{"formula": "orthorhombic GaAl2P3", "sg": "Imm2, no. 44", "xc": "HSE06@PBE", "calculated band gap [eV]": 2.30}
{"formula": "tetragonal YSc2InN4", "sg": "I-4m2, no. 119", "case": "V_Sc^0 center (site 1 of 2), under -0.75% of biaxial strain in the (001) plane, 40-atom cell, from the pure elements", "xc": "PET-OMat-S (machine-learned potential)", "defect formation energy [eV]": 8.14}
{"formula": "In5PAs3Sb", "sg": "Cm", "case": "neutral In vacancy (site 4 of 5), 30-atom cell, from the pure elements", "xc": "PBE+D3", "remark": "doubtful: it includes the strain energy of another functional's geometry", "defect formation energy [eV]": 2.50}
{"formula": "Ge3C", "sg": "P2/m", "case": "neutral C interstitial, 32-atom cell", "xc": "r²SCAN", "density of states within about 0.4 eV of the Fermi level [states/eV per atom]": 0.203}
{"formula": "monoclinic HfZr7C8", "sg": "C2/m, no. 12", "xc": "GGA-PBE", "remark": "doubtful: it includes the strain energy of another functional's geometry", "energy of formation [eV per atom]": -0.93}
{"formula": "tetragonal NiSi3P4", "sg": "I-42m, no. 121", "case": "Ni_Si^0 center (site 2 of 2), 32-atom cell", "xc": "r²SCAN", "remark": "doubtful: the moment doesn't fit the electron count, so bands are partly filled on this k-mesh", "net spin moment of the cell [μB]": 0.595, "largest spin moment on one atom [μB]": 0.156}
{"formula": "rhombohedral Ga5P3As2(11-20) surface", "sg": "R3m, no. 160", "case": "7.9 Å film", "xc": "DFT-LDA", "electron affinity [eV]": 4.18}
{"formula": "Hf3S4Se2", "case": "ultrathin sheet", "xc": "GGA-PBEsol", "lattice constant a [Å]": 3.641, "lattice constant b [Å]": 18.90, "height between the outermost atoms [Å]": 3.227}
{"formula": "monoclinic Ga5AlAs6", "sg": "Cm, no. 8", "case": "Sn_Ga center (site 3 of 3), 20% Sn", "xc": "GGA-PBEsol", "calculated gap between filled and empty levels [eV]": 0.000}
{"formula": "trigonal Ge6SiC(11-20) surface", "sg": "P3m1, no. 156", "case": "5.8 Å film", "xc": "GGA-PBE", "density of states within about 0.2 eV of the Fermi level [states/eV per atom]": 0.401}
{"formula": "monoclinic InGa5N6", "sg": "Cm, no. 8", "xc": "r²SCAN", "volume [Å³ per atom]": 12.0}
{"formula": "orthorhombic PdNi(001) surface", "sg": "Pmmn, no. 59", "case": "10.8 Å film", "xc": "GGA-PBE", "work function [eV]": 4.64}
{"formula": "monoclinic InGa2Se2S", "sg": "Cm, no. 8", "xc": "r²SCAN+rVV10", "mean electron mass [electron masses]": 0.14}
{"formula": "θ-TaN", "sg": "P-6m2", "case": "(11-20) surface, 10.2 Å film", "experimental value": "TaN (phase not stated): work function 4.3 eV (film, approximate, gate metal)", "xc": "WC", "work function [eV]": 4.48}
{"formula": "AuGaTe2", "sg": "P3m1", "case": "(11-20) surface, 6.6 Å film", "xc": "GGA-PBEsol", "remark": "doubtful: it includes the strain energy of another functional's geometry", "surface energy [J/m²]": 0.11}
{"formula": "Mg3Se2S", "sg": "Cmc21", "xc": "r²SCAN", "volume [Å³ per atom]": 24.9}
{"formula": "tetragonal SnS2(110) surface", "sg": "I-42d, no. 122", "case": "11.7 Å film", "experimental value": "bulk SnS2 (P-3m1): smallest direct gap 2.88 eV (optical measurement)", "xc": "HSE06@PBE", "calculated smallest direct gap [eV]": 2.643}
{"formula": "trigonal Ge3Si3C2", "sg": "P3m1, no. 156", "case": "Al_Ge center (next to 1 Ge and 3 Si), 1 in 12", "xc": "PBE+D3", "density of states within about 0.4 eV of the Fermi level [states/eV per atom]": 0.141}
{"formula": "tetragonal CoAl3", "sg": "P4/mmm, no. 123", "case": "V_Al^0 center (13-fold site), 32-atom cell, Co-rich", "xc": "GGA-PBE", "defect formation energy [eV]": 1.62}
{"formula": "GeSi3O8", "sg": "Pmmm", "xc": "rigid-ion Morse (force field)", "volume [Å³ per atom]": 8.6}
{"formula": "monoclinic Hf3Zr2S10", "sg": "C2/m, no. 12", "xc": "PET-MAD-S 1.6+D3(BJ) (machine-learned potential)", "volume [Å³ per atom]": 22.5}
{"formula": "rhombohedral InGa2AlO6", "sg": "R3, no. 146", "case": "V_In^0 center, 40-atom cell", "xc": "DFT-LDA", "mean outward shift of the defect site's first shell of neighbours [Å]": 0.103, "largest shift of a host atom [Å]": 0.192}
{"formula": "monoclinic Sn3S2Se4", "sg": "C2/m, no. 12", "case": "ultrathin sheet, 1 layer", "xc": "r²SCAN+D3(BJ)", "electron affinity [eV]": 5.18}
{"formula": "orthorhombic Fe3CoPdNi(010) surface", "sg": "Amm2, no. 38", "case": "3.6 Å film", "xc": "r²SCAN", "work function [eV]": 4.54}